SevenNet-l3i5 (machine-learned potential) run on monoclinic Fe3CoB4 [Pm] finished: lowest optical-branch frequency at the BZ center (negative for an imaginary mode) = 163.9 cm⁻¹
HSE06@PBE run on tetragonal ordered Sn0.125Si0.375Ge0.5 [I-42m], shear strain of +3.6% between the [001] and [110] directions finished: computed Eg (direct) = 0.911 eV
PBE+D3(BJ)-ATM run on rhombohedral LiScS2 [R-3m], ε_biax = -3% in the (0001) plane finished: computed band gap = 1.07 eV
r2SCAN run on trigonal ordered Mg0.5Zn0.5O [P3m1] finished: lowest optical-branch frequency at the BZ center (negative for an imaginary mode) = 134.7 cm⁻¹
PBE run on hexagonal MgS [P63mc] finished: static dielectric constant κ = 6.7; vs measured: MgS (rock salt, Fm-3m): static permittivity 11
PBEsol run on trigonal Mg3Zn2CdS3Se3 [P31m], uniaxially strained by -1.2% along [0001] (remark: without LO-TO splitting) finished: ω_max(Γ) = 344 cm⁻¹
PET-MAD-S 1.6 (machine-learned potential) run on cubic SnP [F-43m] finished: cell volume per atom = 29.7 Å^3/atom
rSCAN run on cubic LiRhIn2 [Fm-3m] finished: near-Fermi-level density of states (DOS, window half-width ≈ 0.2 eV) = 0.351 states/eV per atom, mean magnitude of the group velocity on the Fermi surface = 9.524 10⁵ m/s
MACE-MPA-0 (machine-learned potential) run on orthorhombic LaLuAl2O6 [Pmma], ordered Pmma structure with 67% unlike-atom pairs finished: cell volume per atom = 10.6 Å^3/atom
GFN1-xTB (tight binding) run on GeSi3C3Sn [R3m], +0.5% uniaxial strain along [1-100] finished: computed band gap = 0.00 eV
PBE run on hexagonal ordered W0.5Mo0.5SSe [P-6m2] finished: directional harmonic mean hole mass ⟨1/mh*⟩⁻¹ = 0.730 m_0
PET-OMat-S (machine-learned potential) run on α-MoSi2 [I4/mmm], at 4 GPa finished: cell volume per atom = 13.3 Å^3/atom; vs measured: MoSi2 (I4/mmm) at ambient pressure: volume 13.42 Å³/atom (diffraction)
LAK run on In8Te2Se5S, sheet finished: IP = 6.04 eV
rev-vdW-DF2 run on rhombohedral PbSnI6 [R3] finished: effective mass of electrons = 0.87 m_0
r2SCAN run on MgPbF6 [P4/mmm], at 1.5 GPa finished: near-Fermi-level density of states (DOS, window half-width ≈ 0.2 eV) = 0.294 states/eV per atom
PBE run on Y2ScInN4 [R3m] finished: effective mass of electrons = 0.39 m_0
LDA run on trigonal HfTi2TaN4 [P3m1] finished: computed band gap = 0.00 eV
PBEsol run on rhombohedral WCo2Ni2Si7 [R3m], ε_biax = -0.5% in the (0001) plane finished: near-Fermi-level density of states (DOS, window half-width ≈ 0.4 eV) = 0.328 states/eV per atom, strain energy per atom = 0.670 meV/atom, mean biaxial stress (tension positive) = -1.686 GPa
PBEsol run on tetragonal YTaO4 [P-4m2] (remark: doubtful) finished: cell volume per atom = 11.2 Å^3/atom; vs measured: YTaO4 (P2/c): volume 12.22 Å³/atom (diffraction)
WC run on Nb3WS4Se4, sheet, +1% uniaxial strain in its plane, at right angles to a shortest lattice vector finished: near-Fermi-level density of states (DOS, window half-width ≈ 0.2 eV) = 0.613 states/eV per atom
PBE+D3 run on hexagonal K5NaSe3 [P-62m] finished: E_form = -0.98 eV per atom
PBE run on delta-NbN, same cell size and shape as ZrN finished: near-Fermi-level density of states (DOS, window half-width ≈ 0.2 eV) = 0.530 states/eV per atom, mean magnitude of the group velocity on the Fermi surface = 7.567 10⁵ m/s
MACE-MPA-0+D3(BJ) (machine-learned potential) run on tetragonal HfO2 finished: cell volume per atom = 11.0 Å^3/atom; vs measured: HfO2 (P21/c): volume 11.53 Å³/atom (diffraction)
PET-OMat-S (machine-learned potential) run on monoclinic CsP2BiSe6 [P21] finished: lowest optical-branch frequency at the BZ center (negative for an imaginary mode) = 20.48 cm⁻¹
PBEsol run on TiW [Cmmm], -3% uniaxial strain along [010] (remark: without LO-TO splitting) finished: ω_max(Γ) = 243 cm⁻¹
PBEsol run on rhombohedral TiNbCSi [R3m], P = 10 GPa finished: near-Fermi-level density of states (DOS, window half-width ≈ 0.2 eV) = 0.579 states/eV per atom, mean magnitude of the group velocity on the Fermi surface = 4.249 10⁵ m/s
MACE-MPA-0 (machine-learned potential) run on rhombohedral ordered Cs0.5Li0.5Ta0.5Nb0.5O3 [R3m] finished: cell volume per atom = 14.2 Å^3/atom
LDA run on monoclinic ordered Mn2Ga0.5Al0.5B2 [C2/m], ε_biax = +1.5% in the (010) plane finished: net magnetic moment μ = 0.13 μ_B/atom
TPSS run on rhombohedral AgSbHf2O6 [R3] (remark: doubtful: it includes the strain energy of another functional's geometry) finished: E_form = -2.37 eV per atom
PBE run on SnGe [I-4m2] finished: cell volume per atom = 23.8 Å^3/atom
rev-vdW-DF2 run on Ge3BiGaTe6 [R3m], +2.4% biaxial strain in the (0001) plane finished: cell volume per atom = 29.3 Å^3/atom
HSE06@PBE run on tetragonal Ba2ZrSnO6 [P4/mmm], ε_biax = +2.4% in the (110) plane finished: computed band gap = 4.79 eV; vs measured: unstrained BaZr0.5Sn0.5O3 (alloy, Pm-3m): band gap 4.2 eV (UV-vis diffuse reflectance at room temperature)